Computed values

[AM05] TaW2Ti in Imm2, using the TaW2Mo cell parameters: electronic density of states near the Fermi level (within about 0.2 eV) = 0.888 states/eV per atom, avg. Fermi velocity vF = 4.369 10⁵ m/s
[mBEEF] CaYIrRh3 in R3m, +2.4% [0001]/[1-100] shear strain: computed band gap = 0.00 eV
[r2SCAN+SOC] MgTiZn in P4/nmm: electronic density of states near the Fermi level (within about 0.2 eV) = 0.609 states/eV per atom
[r²SCAN] Cd2Hg2ZnS5 in I-4m2: directionally averaged hole effective mass (harmonic mean) = 0.253 m₀
[HSE06+BSE] AlGa3O6 in Cm: refractive index n at 589 nm with electron-hole interaction = 1.891
[HSE] LaScSe2 in P4/mmm: heat of formation = -1.82 eV/atom
[GGA-PBEsol] CaAuAgIn in F-43m: lowest zone-centre optic mode frequency (negative when imaginary) = 62.75 cm-1
[GGA-PBEsol] MgPt4AgSb in P4/mmm: lowest zone-centre optic mode frequency (negative when imaginary) = 70.10 cm-1, 300 K lattice-scattering resistivity in the basal plane = 8.050 μΩ-cm, phonon resistivity ρph parallel to c at T = 300 K = 6.558 μΩ-cm, electron-phonon coupling parameter = 0.184, mean free path le of conduction electrons at 300 K = 19.73 nm
[r²SCAN] Ra2CdSeO6 in Fm-3m: atomic volume = 14.3 Å3/atom
[MS-PBEl] Ag2Ga2TeS3 in C2: me* = 0.14 m₀
[PET-OMat-S+D3(BJ) (machine-learned potential)] SrCa2Sb2 in P-3m1: elastic constant C44 = 26.07 GPa, Hill-averaged Poisson ratio = 0.278, polycrystalline longitudinal elastic wave velocity vl = 3.740 km s⁻¹, polycrystalline transverse sound velocity = 2.075 km s⁻¹, elastic-constant Debye temperature TD = 210.3 K
[optB86b-vdW] palladium silicide in P4/nmm: atomic volume = 14.7 Å3/atom; vs experiment: Pd2Si (P-62m): volume 13.94 Å³/atom (diffraction)
[PET-OMat-S (machine-learned potential)] Pb3Ge5 in Amm2, +2.25% biaxial strain in the (010) plane, other dimensions held (remark: doubtful: it relaxed to a cell whose proportions differ from the given one's by over 8%): E_strained − E_unstrained = 7.704 meV per atom, half-trace of the in-plane stress tensor (compression negative) = 1.660 GPa
[DFT-LDA] Y2AgSn in Amm2: electronic density of states near the Fermi level (within about 0.2 eV) = 0.800 states/eV per atom, avg. Fermi velocity vF = 2.731 10⁵ m/s, ħω_p (directional average) = 2.501 eV, ρ0λ averaged over transport directions = 27.74 10⁻¹⁶ Ω m²
[HSE] Ga2SiS in I-42d: compression modulus = 68 GPa
[optB86b-vdW] CaPt6B2 in P6/mmm: heat of formation = -0.54 eV/atom